First-principles data

- Cu₃AgTa₂ (space group P3m1, No. 156): SevenNet-0 (machine-learned potential) lowest optical-branch frequency at the BZ center (negative for an imaginary mode) 38.04 cm-1
- GeTe, sheet: LDA ionisation energy 4.25 eV
- ordered Hf₀.₇₅Zr₀.₂₅S₂ (space group P4̄m2, No. 115), under an applied pressure of 12 GPa: PET-MAD-S 1.6 (machine-learned potential) volume per atom 18.7 A^3/atom
- AlInPAs (space group P3m1, No. 156), (0001) in-plane biaxial strain of -1.6%: PBE strain perpendicular to the (0001) plane 0.784 %
- t-HfO₂, +3% strain along the [100] axis, no transverse cell relaxation: PET-OMAD-S (machine-learned potential) (remark: without LO-TO splitting) highest phonon wavenumber at q = 0 (without LO–TO splitting) 629 cm-1 [experiment: unstrained HfO2 (P21/c): highest zone-centre phonon = 773 cm⁻¹ (Raman scattering)]
- Ta3Nb2P5 (space group Cm): LDA mean density of states in a window of roughly ±0.2 eV centred on EF 0.169 states/eV per atom
- Hf₂ZrBa₃O₉ (space group P4/mmm, No. 123), -1.5% [001] uniaxial strain: LDA (remark: doubtful) mh* (harmonic average over directions) 1.196 m_0
- zinc-blende GaAs (space group F-43m), +2.4% biaxial strain in the (110) plane: bond-order (force field) E_strained − E_unstrained 11.78 meV atom⁻¹, avg. in-plane stress (+ = tension) 3.384 GPa